Simulation summary

Formula  Space group  System  Theory  Calculated band gap Eg [eV]  experimental value
magnesium tin nitride  P3m1, #156  at p = 5 GPa  HSE06  0.90  MgSnN2 (alloy, Fm-3m) at ambient pressure: band gap = 2.3 eV
Co2Rh  P-3m1  -  LDA (VWN)  0.00  -
Pb2 S3 Se1 Sn2  Pm, #6  +1.5% shear deformation between [010] and [100]  PBE  0.21  -
Al2 B1 Ga1 N4  P-6m2, #187  at p = 4 GPa  vdW-DF2  2.22  -